Simulation summary

DFT (PBE) run on trigonal NiCoRuSi6 [P3m1], -0.75% uniaxial strain parallel to [0001] finished: near-Fermi-level density of states (DOS, window half-width ≈ 0.2 eV) = 0.377 states/eV per atom, elastic strain energy = 0.382 meV/atom, applied uniaxial stress (σ > 0 for tension) = -1.304 GPa
r2SCAN meta-GGA run on trigonal Ni2CoSi6 [P-3m1] finished: near-Fermi-level density of states (DOS, window half-width ≈ 0.2 eV) = 0.139 states/eV per atom
DFT (PBE) run on L10 NiFe [P4/mmm], -0.75% uniaxial strain along [001] finished: near-Fermi-level density of states (DOS, window half-width ≈ 0.2 eV) = 0.639 states/eV per atom, mean Fermi velocity ⟨v_F⟩ = 4.623 10⁵ m/s, spin polarisation in the vicinity of the Fermi level = -47.33 %, largest local magnetic moment (spin contribution) = 2.654 μB, elastic strain energy = 0.425 meV/atom, applied uniaxial stress (σ > 0 for tension) = -1.503 GPa; vs observed: unstrained NiFe (alloy, Fm-3m): ordered moment = 2.6 μB (for Fe, neutron diffuse scattering)
rev-vdW-DF2 run on monoclinic PtHfS2Te2 [Pm], (001)-plane biaxial strain: -2% finished: near-Fermi-level density of states (DOS, window half-width ≈ 0.2 eV) = 0.237 states/eV per atom, elastic strain energy = 5.661 meV/atom, half-trace of the in-plane stress tensor (compression negative) = -1.851 GPa
r2SCAN meta-GGA run on monoclinic Ni2Fe3 [C2/m] finished: near-Fermi-level density of states (DOS, window half-width ≈ 0.2 eV) = 0.822 states/eV per atom, spin polarisation in the vicinity of the Fermi level = -68.46 %, largest local magnetic moment (spin contribution) = 2.787 μB; vs observed: Fe0.6Ni0.4 (alloy, Fm-3m): ordered moment = 2.44 μB (polycrystal, for Fe, 298 K, disordered, neutron scattering)
DFT-LDA run on tetragonal VTaN [P4/nmm] finished: near-Fermi-level density of states (DOS, window half-width ≈ 0.2 eV) = 0.414 states/eV per atom
DFT (PBE) run on tetragonal NiCo2Fe [P4/mmm], +2% uniaxial strain parallel to [100] finished: near-Fermi-level density of states (DOS, window half-width ≈ 0.2 eV) = 0.927 states/eV per atom, spin polarisation in the vicinity of the Fermi level = -48.73 %, largest local magnetic moment (spin contribution) = 2.521 μB
r2SCAN meta-GGA run on La2Sc2PbSi [I4mm], on the lattice of La2Sc2GeSi finished: near-Fermi-level density of states (DOS, window half-width ≈ 0.2 eV) = 1.137 states/eV per atom
DFT (PBEsol) run on tetragonal Ru2PbSrO6 [I-42m], (110)-plane biaxial strain: +2% finished: near-Fermi-level density of states (DOS, window half-width ≈ 0.2 eV) = 0.553 states/eV per atom, spin polarisation in the vicinity of the Fermi level = -25.09 %, largest local magnetic moment (spin contribution) = 0.822 μB, elastic strain energy = 9.292 meV/atom, half-trace of the in-plane stress tensor (compression negative) = 6.133 GPa
DFT (PBEsol) run on monoclinic ZrSc2BaS4 [C2/m], (001)-plane biaxial strain: -0.75% finished: near-Fermi-level density of states (DOS, window half-width ≈ 0.2 eV) = 0.378 states/eV per atom
vdW-DF2 run on hexagonal CuAl [P-6m2] finished: near-Fermi-level density of states (DOS, window half-width ≈ 0.2 eV) = 0.274 states/eV per atom
DFT-LDA run on tetragonal AlGaCo2 [P4/mmm], +3% uniaxial strain parallel to [110] finished: near-Fermi-level density of states (DOS, window half-width ≈ 0.2 eV) = 0.545 states/eV per atom, mean Fermi velocity ⟨v_F⟩ = 2.517 10⁵ m/s